Calculated properties

We ran PET-OMAD-S (machine-learned potential) on cadmium(II) selenide (CdSe) [P6_3/mmc] and found that its bulk modulus B is 69 GPa. In the lab, CdSe (P63mc) shows a bulk modulus of 53 GPa.
We ran rev-vdW-DF2 on graphite (C) [P63/mmc] and found that its bulk modulus B is 160 GPa. In experiments on it, the bulk modulus is 33 GPa (graphite, 298 K).
When zinc-blende gallium monoarsenide [F-43m] (biaxially strained by +4.5% in the (001) plane) is calculated with GGA-PBEsol, the bulk modulus B is 56 GPa. As measured, unstrained GaAs (F-43m) has a bulk modulus of 75.5 GPa.
When KYS2 [R-3m] is calculated with PET-OMAD-S (machine-learned potential), the bulk modulus B is 44 GPa.
We ran PBE+D3(BJ) on 1T-stannic sulfide (under an applied pressure of 4.5 GPa) and found that its bulk modulus B is 68 GPa. When SnS2 (P-3m1) at ambient pressure is measured, the bulk modulus is 27.9 GPa.
When B1 sodium hydride (under an applied pressure of 6 GPa) is calculated with PET-OMAD-S (machine-learned potential), the bulk modulus B is 40 GPa. Experimentally, NaH (NaCl, Fm-3m) at ambient pressure has a bulk modulus of 19 GPa.
We ran r²SCAN on AlBPSb [P3m1] and found that its bulk modulus B is 93 GPa.
When Y2SbP [P4/mmm] is calculated with GGA-PBEsol, the bulk modulus B is 75 GPa.
We ran GGA-PBEsol on Ti3Al [P63/mmc] (at 4.5 GPa) and found that its bulk modulus B is 138 GPa. As measured, Ti3Al (P63/mmc) at ambient pressure has a bulk modulus of 113 GPa.
When PtS [P42/mmc] (at 7.5 GPa) is calculated with PET-OMAD-S (machine-learned potential), the bulk modulus B is 173 GPa.
We ran GGA-PBE on rock-salt PbSe [Fm-3m] (at 6 GPa) and found that its bulk modulus B is 72 GPa. Measurements on PbSe (Fm-3m) at ambient pressure find a bulk modulus of 54.1 GPa (298 K).
When ZrSiC2 [R3m] is calculated with SevenNet-l3i5 (machine-learned potential) (remark: doubtful: the cell is unstable against strain in DFT), the bulk modulus B is 151 GPa.